Calculated properties

LDA run on monoclinic C12H12S4 (space group P2_1/c), external pressure of 6 GPa finished: cell volume per atom = 8 Å³ per atom; vs measured: C12H12S4 (P21/c) at ambient pressure: volume = 10.66 Å³/atom (296 K, diffraction)
GGA-PBEsol run on orthorhombic Ag2HgSiSe4 (space group Pmn2_1) finished: cell volume per atom = 25 Å³ per atom
WC run on LaPb (space group Pm-3m) finished: cell volume per atom = 31 Å³ per atom
r²SCAN run on tetragonal LaTa2Si2C (space group P4/mmm) finished: cell volume per atom = 18 Å³ per atom
SevenNet-0 (machine-learned potential) run on NiCu2Al3 (space group P4/mmm) (remark: doubtful: it relaxed to a cell whose proportions differ from the given one's by over 8%) finished: cell volume per atom = 13 Å³ per atom
HSE run on MnNiSi (space group P63/mmc) (remark: doubtful) finished: cell volume per atom = 12 Å³ per atom
GGA-PBEsol run on monoclinic Zr4Pt4SnGeSi2 (space group Pm), uniaxial strain ∥ [001]: +2.4% finished: cell volume per atom = 20 Å³ per atom
LDA run on rhombohedral strontium aluminum zirconium oxide SrAl2ZrO6 (space group R32) finished: cell volume per atom = 10 Å³ per atom
PET-OMat-S (machine-learned potential) run on trigonal Au-Ag-Zn-In compound AuAgZn2In2 (space group P3m1) finished: cell volume per atom = 21 Å³ per atom
PET-OMat-S (machine-learned potential) run on CaAu4In2 (space group I4/mmm), -1% biaxial strain in the (100) plane finished: cell volume per atom = 21 Å³ per atom
r²SCAN run on trigonal TiMoSi2C4 (space group P3m1) finished: cell volume per atom = 12 Å³ per atom
r²SCAN run on cubic tin sulfide SnS2 (space group Fd-3m), external pressure of 1 GPa finished: cell volume per atom = 23 Å³ per atom